Simulation summary

[r²SCAN] ReCoSi (Ama2): maximum atomic magnetic moment μ_max = 0.43 Bohr magnetons, saturation magnetization = 0.14 T, abs(P(EF)) = 7 %, energy advantage of parallel spin alignment over the best alternative arrangement = 6 meV per magnetic atom
[r2SCAN+U+rVV10] CoB2O3F2 (Cmc21): maximum atomic magnetic moment μ_max = 2.58 Bohr magnetons, saturation magnetization = 0.00 T, energy advantage of parallel spin alignment over the best alternative arrangement = -1 meV per magnetic atom
[r2SCAN+U] Ca4VO5 (R-3m): maximum atomic magnetic moment μ_max = 2.23 Bohr magnetons, saturation magnetization = 0.00 T, energy advantage of parallel spin alignment over the best alternative arrangement = -179 meV per magnetic atom
[r²SCAN] orthorhombic Na₂CrMnAs₂ (Pccm, no. 49): maximum atomic magnetic moment μ_max = 3.81 Bohr magnetons, saturation magnetization = 0.00 T, abs(P(EF)) = 0.0 %, energy advantage of parallel spin alignment over the best alternative arrangement = -277 meV per magnetic atom
[r2SCAN+rVV10] CsV2HS2 (Cmcm): maximum atomic magnetic moment μ_max = 1.71 Bohr magnetons, saturation magnetization = 0.00 T, energy advantage of parallel spin alignment over the best alternative arrangement = -136 meV per magnetic atom
[GGA-PBE] hexagonal GdPtSi (P6₃/mmc, no. 194): maximum atomic magnetic moment μ_max = 6.96 Bohr magnetons, saturation magnetization = 0.00 T, abs(P(EF)) = 0.0 %, energy advantage of parallel spin alignment over the best alternative arrangement = -5 meV per magnetic atom
[r²SCAN] rhombohedral Fe₂Co₂Ni (R3̄m, no. 166): maximum atomic magnetic moment μ_max = 3.01 Bohr magnetons, saturation magnetization = 2.15 T, abs(P(EF)) = 67 %, energy advantage of parallel spin alignment over the best alternative arrangement = 134 meV per magnetic atom
[GGA-PBE] RbYbF3 (Pm-3m): maximum atomic magnetic moment μ_max = 0.12 Bohr magnetons, saturation magnetization = 0.01 T, abs(P(EF)) = 90 %, energy advantage of parallel spin alignment over the best alternative arrangement = 3 meV per magnetic atom
[r2SCAN+U] NaUO2Br2 (Amm2): maximum atomic magnetic moment μ_max = 0.92 Bohr magnetons, saturation magnetization = 0.00 T, energy advantage of parallel spin alignment over the best alternative arrangement = -17 meV per magnetic atom
[r2SCAN+rVV10] tetragonal Mn₃PtN (P4/nmm, no. 129): maximum atomic magnetic moment μ_max = 3.94 Bohr magnetons, saturation magnetization = 0.00 T, abs(P(EF)) = 0.0 %, energy advantage of parallel spin alignment over the best alternative arrangement = -247 meV per magnetic atom
[r²SCAN] monoclinic Mn₃S₄ (C2/m, no. 12): maximum atomic magnetic moment μ_max = 4.13 Bohr magnetons, saturation magnetization = 0.00 T, abs(P(EF)) = 0.0 %, energy advantage of parallel spin alignment over the best alternative arrangement = -20 meV per magnetic atom
[r²SCAN] rhombohedral MnMoF₆ (R3̄, no. 148): maximum atomic magnetic moment μ_max = 4.14 Bohr magnetons, saturation magnetization = 0.00 T
[r²SCAN] trigonal V₂Tc₃Mn (P3̄m1, no. 164): maximum atomic magnetic moment μ_max = 3.20 Bohr magnetons, saturation magnetization = 0.36 T, abs(P(EF)) = 56 %, energy advantage of parallel spin alignment over the best alternative arrangement = 7 meV per magnetic atom
[r²SCAN] CoVMoO6 (P-421m): maximum atomic magnetic moment μ_max = 2.42 Bohr magnetons, saturation magnetization = 0.50 T, energy advantage of parallel spin alignment over the best alternative arrangement = 2 meV per magnetic atom
[r2SCANh] tetragonal FeSbO₄ (I4₁md, no. 109): maximum atomic magnetic moment μ_max = 3.99 Bohr magnetons, saturation magnetization = 0.00 T, energy advantage of parallel spin alignment over the best alternative arrangement = -108 meV per magnetic atom
[PBE+U] monoclinic SrLa₃Co₂O₈ (Cm, no. 8) (remark: the magnetic order is undecided): maximum atomic magnetic moment μ_max = 2.44 Bohr magnetons, saturation magnetization = 0.18 T, energy advantage of parallel spin alignment over the best alternative arrangement = 0.0 meV per magnetic atom
[r²SCAN] orthorhombic Na₂CoNH₂ (Immm, no. 71): maximum atomic magnetic moment μ_max = 0.94 Bohr magnetons, saturation magnetization = 0.00 T, abs(P(EF)) = 0.0 %, energy advantage of parallel spin alignment over the best alternative arrangement = -92 meV per magnetic atom
[HSE] tetragonal CsFeF₄ (P4/mmm, no. 123): maximum atomic magnetic moment μ_max = 4.06 Bohr magnetons, saturation magnetization = 0.00 T, energy advantage of parallel spin alignment over the best alternative arrangement = -94 meV per magnetic atom
[GGA-PBE] tetragonal Eu₂Zn₂S₃F₂ (I4̄m2, no. 119): maximum atomic magnetic moment μ_max = 6.66 Bohr magnetons, saturation magnetization = 0.94 T, abs(P(EF)) = 85 %, energy advantage of parallel spin alignment over the best alternative arrangement = 0.0 meV per magnetic atom
[GGA-PBE] hexagonal CsCoCl₃ (P6₃/mmc, no. 194): maximum atomic magnetic moment μ_max = 2.49 Bohr magnetons, saturation magnetization = 0.00 T, abs(P(EF)) = 0.0 %; vs experiment: ordered moment = 3.11 μB (single crystal, for Co, neutron diffraction)
[r2SCAN+rVV10] monoclinic CsMnFeTe₃ (C2/m, no. 12): maximum atomic magnetic moment μ_max = 4.02 Bohr magnetons, saturation magnetization = 0.00 T, energy advantage of parallel spin alignment over the best alternative arrangement = -335.6 meV per magnetic atom
[r²SCAN] tetragonal Sc₄FeOsTl₂ (P4/mmm, no. 123): maximum atomic magnetic moment μ_max = 2.37 Bohr magnetons, saturation magnetization = 0.08 T, abs(P(EF)) = 14 %, energy advantage of parallel spin alignment over the best alternative arrangement = 15 meV per magnetic atom
[r²SCAN] Fe2CoPdN (P4/mmm): maximum atomic magnetic moment μ_max = 2.79 Bohr magnetons, saturation magnetization = 1.61 T, abs(P(EF)) = 74 %, energy advantage of parallel spin alignment over the best alternative arrangement = 100 meV per magnetic atom
[r2SCAN+rVV10] tetragonal CuMn₃Se₄ (I4̄2m, no. 121) (remark: the magnetic order is undecided): maximum atomic magnetic moment μ_max = 4.13 Bohr magnetons, saturation magnetization = 0.00 T, abs(P(EF)) = 0.0 %, energy advantage of parallel spin alignment over the best alternative arrangement = -2 meV per magnetic atom